First-principles data

crystal	symmetry	system	experiment	functional	remark	result
Ta$_3$Cu$_2$	I4/mmm	point defect $\mathrm{W_{Ta}}$ (14-fold site), 6.67% W-doped	-	r²SCAN+D3(BJ)+SOC	-	density of states within about 0.4 eV of the Fermi energy 0.519 states/eV per atom
Cd$_2$P$_2$O$_7$ (cadmium pyrophosphate)	P$\bar{1}$	neutral point defect $\mathrm{V_{P}}$ (site 1 of 2), supercell of 44 atoms	-	DFT-HSE06	-	calculated largest E$_g$ near the Fermi energy 3.064 eV; calculated occupied-unoccupied gap 3.064 eV; total magnetic moment per cell 1 μB; largest on-site spin moment 0.341 μB
GaNbO4	P2/c	-	-	EV93	doubtful	directionally averaged hole effective mass (harmonic mean) 2.321 m0
Ti$_2$TaAlC$_2$	P$\bar{3}$m1	-	-	DFT-HSE06	-	C$_{33}$ 353.3 GPa; C$_{44}$ 153.7 GPa; Poisson's ratio (Voigt–Reuss–Hill average) 0.188
Sc$_5$Ga$_2$Sn	Fmmm	point defect $\mathrm{Zn_{Sn}}$, 1 in every 4 substituted	-	HSE12s	-	density of states within about 0.4 eV of the Fermi energy 0.712 states/eV per atom
Pt$_4$Cu$_3$Sn (100) surface	I4/mmm	thickness t = 8.0 Å	-	DFT-PBEsol	doubtful	density of states within about 0.2 eV of the Fermi energy 0.472 states/eV per atom
EuCuSb	P63/mmc	-	a = 4.512, c = 8.542 Å	DFT-PBEsol	-	lattice parameter a 4.424 angstrom; unit-cell parameter c 8.211 angstrom
VRh$_3$ (0001) surface	P6$_3$/mmc	thickness t = 8.5 Å	-	HSE12	-	calculated band gap 0.00 eV
Zn$_2$HfO$_4$	Imma	neutral point defect $\mathrm{V_{O}}$ (next to 2 Hf and 2 Zn), 28-atom cell, μ$_i$ = μ$_i$(pure element)	-	DFT-PBEsol	-	formation enthalpy 5.31 eV
YNiIn2	Cmcm	-	volume = 20.52 Å³/atom (diffraction)	PET-OMat-S (machine-learned potential)	-	volume 21.0 Å³ per atom
La2Rh5B4	Fmmm	-	-	DFT (LDA)	doubtful: it includes the strain energy of another functional's geometry	formation enthalpy -0.69 eV atom⁻¹
SrNi$_2$Al$_9$	P6/mmm	neutral point defect $\mathrm{V_{Ni}}$, 24-atom cell, μ$_i$ = μ$_i$(pure element)	-	DFT-PBEsol	-	formation enthalpy 1.95 eV
BaGa$_2$Ge$_2$ (10$\bar{1}$1) surface	P$\bar{3}$m1	thickness t = 6.7 Å	-	DFT (LDA)	doubtful	work function φ 3.30 eV
HfSn$_3$S$_4$Se$_4$	Cm	-	-	r²SCAN+D3(BJ)	-	volume 24.7 Å³ per atom
PtPdTe2Se2	Pc	(010) surface, 19.6 Å film	-	DFT-r2SCAN	-	avg. NN distance r$_{NN}$ 2.619 angstrom; distance between the top and bottom atomic planes of the slab 17.88 angstrom; separation of the closest pair of atoms 2.556 angstrom
Fe$_4$Pt$_3$Pd$_2$ (001) surface	C2/m	thickness t = 7.7 Å	-	DFT-r2SCAN	-	work function φ 4.78 eV